Na2MnOsO6 [I4/m, #87] was studied in r2SCAN+U, where its atomic volume equals 11 Å^3/atom.
Li3Cu3MnO8 [R-3m, #166] was studied in r2SCAN, where its atomic volume equals 9 Å^3/atom.
Within r2SCAN, La2Ni3PdAs4 [P-4m2, #115] is found to have an atomic volume of 18 Å^3/atom.
Within r2SCAN+U, Sr2ScNpO6 [P21/c, #14] is found to have an atomic volume of 14 Å^3/atom.
Zn2CoAsO6 [C2/c, #15] was studied in r2SCAN+U, where its atomic volume equals 10 Å^3/atom.
MgIn8Ga2 [Cmmm] was studied in r2SCAN, where its atomic volume equals 25 Å^3/atom.
Within r2SCAN+U+rVV10, LiCo(CO3)2·4H2O [Cc, #9] is found to have an atomic volume of 10 Å^3/atom.
RuCuGa2 [Cmme, #67] was studied in r2SCAN, where its atomic volume equals 13 Å^3/atom.
Within r2SCAN+U, Ba2Cu(BO3)2 [C2/m] is found to have an atomic volume of 14 Å^3/atom. When Ba2Cu(BO3)2 (Pnma) is measured, the volume is 14.30 Å³/atom (diffraction).
Within r2SCAN, Ca3Pd4Al4 [Immm] is found to have an atomic volume of 19 Å^3/atom.
Within r2SCAN+rVV10, Cs4Sn2Te7 [C2/c] is found to have an atomic volume of 46 Å^3/atom.
Within r2SCAN, Fe7SnN2 [P4/mmm, #123] is found to have an atomic volume of 12 Å^3/atom.
Within r2SCAN+U, Ca2Fe2O5 [Ima2] is found to have an atomic volume of 12 Å^3/atom. Measurements on Ca2Fe2O5 (Pnma) find a volume of 12.38 Å³/atom (diffraction).
Fe4Rh3Pt [Pmma, #51] was studied in r2SCAN, where its atomic volume equals 14 Å^3/atom.
Within r2SCAN, Sr2Rh2Ga3 [C2/m, #12] is found to have an atomic volume of 21 Å^3/atom.
RbMnHP3O10 [C2/c, #15] was studied in r2SCAN+U, where its atomic volume equals 14 Å^3/atom.
Within r2SCAN, Pd4AgZn5 [P4/mmm, #123] is found to have an atomic volume of 14 Å^3/atom.
Within r2SCAN+U, Ra3Mn2RuO9 [R3m, #160] is found to have an atomic volume of 14 Å^3/atom.
Within r2SCAN, Ni2Pt [C2/m, #12] is found to have an atomic volume of 12 Å^3/atom.
Within r2SCAN, Fe2RhAl4 [P2/m, #10] is found to have an atomic volume of 14 Å^3/atom.
Within r2SCAN, Mg2Rh2AgZn5 [P4/mbm] is found to have an atomic volume of 16 Å^3/atom.
NaCrF4 [P21/c, #14] was studied in r2SCAN+U, where its atomic volume equals 12 Å^3/atom.
Within r2SCAN, Pr3Ru2Ge2 [Pbcm, #57] is found to have an atomic volume of 23 Å^3/atom.
Zr2ON2 [P1, #1] was studied in r2SCAN, where its atomic volume equals 13 Å^3/atom.
Ti11Ni4Ga9 [Cmmm, #65] was studied in r2SCAN, where its atomic volume equals 15 Å^3/atom.
Mg2Pd4CuSb [R-3m, #166] was studied in r2SCAN, where its atomic volume equals 16 Å^3/atom.
Within r2SCAN+rVV10, NiV2Te6 [C2/m, #12] is found to have an atomic volume of 25 Å^3/atom.
Nb2V [I4/mmm, #139] was studied in r2SCAN, where its atomic volume equals 17 Å^3/atom.
Within r2SCAN+rVV10, TaMo2Se6 [C2/m, #12] is found to have an atomic volume of 22 Å^3/atom.
MoCo5Ga4 [P4/mmm, #123] was studied in r2SCAN, where its atomic volume equals 12 Å^3/atom.
Y2Ti4Al3N3 [C2/c, #15] was studied in r2SCAN, where its atomic volume equals 15 Å^3/atom.
C22H14O3 [Cc, #9] was studied in r2SCAN+rVV10, where its atomic volume equals 10 Å^3/atom.